Calculated properties

Measurements on B3BiO6 (C2) find a volume of 11.13 Å³/atom (diffraction).
Task: estimate the PBEsol result for BIBO (B3BiO6).
Answer: cell volume per atom 11.6 Å^3/atom

Q: What does PET-OMAD-S (machine-learned potential) give for GeTe4Y5 [I4/m, No. 87]?
A: The cell volume per atom is 27.2 Å^3/atom.

Task: estimate the PBEsol result for Ag2F8PdSn [P-1, No. 2].
Answer: cell volume per atom 15.3 Å^3/atom

Task: estimate the HSE06 result for Ba8Pd4STe3 [C2/m, No. 12].
Answer: cell volume per atom 38.6 Å^3/atom

In experiments on NaO3 (Imm2), the volume is 13.33 Å³/atom (diffraction).
Q: What does r2SCAN give for NaO3 [Imm2, No. 44]?
A: The cell volume per atom is 12.3 Å^3/atom.

Task: estimate the r2SCAN result for BaSSr2Te2 [C2/c, No. 15].
Answer: cell volume per atom 36.4 Å^3/atom

Task: estimate the PBEsol result for Al2Co3Nb [P4/mmm, No. 123].
Answer: cell volume per atom 12.0 Å^3/atom

Task: estimate the PBEsol result for Cu2HfRb2Te4 [C2/m, No. 12].
Answer: cell volume per atom 28.5 Å^3/atom